DFT results

1. NaInS₂ in No. 156: AM05 volume per atom 23.6 A^3/atom [experiment: NaInS2 (R-3m): volume 20.76 Å³/atom (diffraction)]
2. BaAg₂Sn₂ in No. 139: WC volume per atom 26.3 A^3/atom [experiment: volume 26.26 Å³/atom (diffraction)]
3. Sn₂GeSi in No. 24: PET-OMAD-S (machine-learned potential) volume per atom 27.4 A^3/atom
4. SnPbSeTe in No. 25: HSE volume per atom 32.3 A^3/atom
5. WMoGe4 in Cmmm: LAK volume per atom 15.4 A^3/atom
6. Ba2Sr2Bi2O in I4/mmm: r²SCAN+rVV10 volume per atom 34.6 A^3/atom
7. delafossite CoPdO2 in R-3m: HSE volume per atom 10.2 A^3/atom
8. TiAl₅ in No. 38: DFT-LDA volume per atom 15.6 A^3/atom